Simulation summary

Compound & Space group & System & Functional & Remark & Result & observed \\
\hline
monoclinic In$_{2}$AlP$_{3}$ & #4 & neutral phosphorus vacancy (next to 3 Al and 1 In), 24-atom cell & DFT-r2SCAN & - & theoretical highest occupied to lowest unoccupied eigenvalue gap 0.000 eV & - \\
juangodoyite Na$_{2}$CuC$_{2}$O$_{6}$ & - & lead atom occupying a sodium lattice site, 1 in 8 & DSH & - & theoretical highest occupied to lowest unoccupied eigenvalue gap 4.345 eV; total spin moment per cell 3 Bohr magnetons; largest atomic spin magnetic moment 0.883 Bohr magnetons & - \\
tetragonal Ga$_{3}$AlAs$_{4}$ & #115 & silicon atom occupying a gallium lattice site (site 1 of 2), 16.7% Si & DFT-HSE06 & doubtful: the k-mesh, or the interpolation on it, may be too coarse & theoretical highest occupied to lowest unoccupied eigenvalue gap 0.000 eV & - \\
orthorhombic silver(I) dicyanamide (AgC$_{2}$N$_{3}$) & #62 & bismuth atom occupying a silver lattice site, 25% Bi & DFT-r2SCAN & - & theoretical highest occupied to lowest unoccupied eigenvalue gap 0.071 eV & - \\
TlSnCl3 & P-1 & Bi substituting for Sn, 1 in 6 & DFT-HSE06 & - & theoretical highest occupied to lowest unoccupied eigenvalue gap 1.431 eV; total spin moment per cell 1 Bohr magnetons; largest atomic spin magnetic moment 0.352 Bohr magnetons & - \\
Sr2CuF6 & Cmce & neutral F vacancy (3-fold site), 36-atom cell & DD-r2SCANH & - & theoretical highest occupied to lowest unoccupied eigenvalue gap 5.699 eV; total spin moment per cell 3 Bohr magnetons; largest atomic spin magnetic moment 0.886 Bohr magnetons & - \\
orthorhombic copper germanium selenide (Cu$_{2}$GeSe$_{3}$) & #36 & chlorine atom occupying a selenium lattice site (next to 3 Cu and 1 Ge), 1 in 18 & DFT (LDA) & - & theoretical highest occupied to lowest unoccupied eigenvalue gap 0.000 eV & - \\
Rb2MnF5 & P4/mmm & - & HISS & - & theoretical highest occupied to lowest unoccupied eigenvalue gap 5.454 eV; largest atomic spin magnetic moment 3.468 Bohr magnetons & ordered moment = 3.3 μB (for Mn, give or take 0.1, by neutron diffraction, on a powder) \\
KTaO3 & Pm-3m & P substituting for O, 1 in 24 & HISS & - & theoretical highest occupied to lowest unoccupied eigenvalue gap 1.526 eV; total spin moment per cell 1 Bohr magnetons; largest atomic spin magnetic moment 0.507 Bohr magnetons & - \\
rhombohedral Ga$_{7}$AlP$_{4}$As$_{4}$ & #160 & neutral arsenic vacancy (site 1 of 4), 48-atom cell & r2SCANh & - & theoretical highest occupied to lowest unoccupied eigenvalue gap 0.000 eV & - \\
orthorhombic Ga$_{3}$NP$_{2}$ & #44 & neutral gallium vacancy (next to 1 N), 30-atom cell & DFT-HSE06 & doubtful: the k-mesh, or the interpolation on it, may be too coarse & theoretical highest occupied to lowest unoccupied eigenvalue gap 0.100 eV & - \\
monoclinic Hf$_{2}$ZrTiSe$_{8}$ & #12 & bismuth atom occupying a hafnium lattice site, 1 in 8 & DFT (LDA) & - & theoretical highest occupied to lowest unoccupied eigenvalue gap 0.000 eV & - \\
trigonal TiMoSTe$_{3}$ & #156 & vanadium atom occupying a titanium lattice site, 1 in 4 & DFT-HSE06 & - & theoretical highest occupied to lowest unoccupied eigenvalue gap 0.000 eV; largest atomic spin magnetic moment 1.501 Bohr magnetons & - \\
orthorhombic Si$_{13}$C & #44 & phosphorus atom occupying a silicon lattice site (site 3 of 7), 7.69% P & DFT-HSE06 & - & theoretical highest occupied to lowest unoccupied eigenvalue gap 0.000 eV & - \\
cubic MgNbOsGa & #216 & neutral antisite niobium on the magnesium sublattice, 32-atom cell & WC & doubtful: the moment doesn't fit the electron count, so bands are partly filled on this k-mesh & theoretical highest occupied to lowest unoccupied eigenvalue gap 0.000 eV & - \\
monoclinic Ge$_{5}$Si & #4 & - & SOGGA11 & - & theoretical highest occupied to lowest unoccupied eigenvalue gap 0.000 eV & - \\
trigonal CaInAlF$_{6}$ & #149 & copper atom occupying a calcium lattice site, 1 in 6 & DFT-HSE06 & - & theoretical highest occupied to lowest unoccupied eigenvalue gap 3.101 eV; total spin moment per cell 1 Bohr magnetons; largest atomic spin magnetic moment 0.844 Bohr magnetons & - \\
tetragonal MgSn$_{7}$O$_{8}$ & #107 & - & HSE06+D3(BJ) & - & theoretical highest occupied to lowest unoccupied eigenvalue gap 0.045 eV & - \\
cotunnite hafnium dioxide & - & iron atom occupying a hafnium lattice site, 1 in 8 & DD-RSH-CAM & - & theoretical highest occupied to lowest unoccupied eigenvalue gap 2.333 eV; total spin moment per cell 4 Bohr magnetons; largest atomic spin magnetic moment 3.754 Bohr magnetons & - \\
stannite CZGSe & - & iron atom occupying a copper lattice site, 1 in 8 & DFT (LDA) & doubtful: the moment doesn't fit the electron count, so bands are partly filled on this k-mesh & theoretical highest occupied to lowest unoccupied eigenvalue gap 0.000 eV & - \\
rhombohedral MgNi$_{2}$IrO$_{6}$ & #146 & neutral argon interstitial, 40-atom cell & BEEF-vdW & doubtful & theoretical highest occupied to lowest unoccupied eigenvalue gap 0.000 eV & - \\
monoclinic Cd$_{4}$HgSeTe$_{4}$ & #8 & gallium atom occupying a cadmium lattice site (site 4 of 4), 1 in 12 & optB86b-vdW & - & theoretical highest occupied to lowest unoccupied eigenvalue gap 0.000 eV & - \\
hexagonal W$_{3}$MoS$_{6}$Se$_{2}$ & #187 & neutral tungsten vacancy (next to 3 S and 3 Se), 36-atom cell & TPSSh & doubtful & theoretical highest occupied to lowest unoccupied eigenvalue gap 0.000 eV; total spin moment per cell 0.500 Bohr magnetons; largest atomic spin magnetic moment 0.112 Bohr magnetons & - \\
Mg3BN3 & P4/mmm & In substituting for B, 1 in 8 & DD-PBE0 & - & theoretical highest occupied to lowest unoccupied eigenvalue gap 1.620 eV & - \\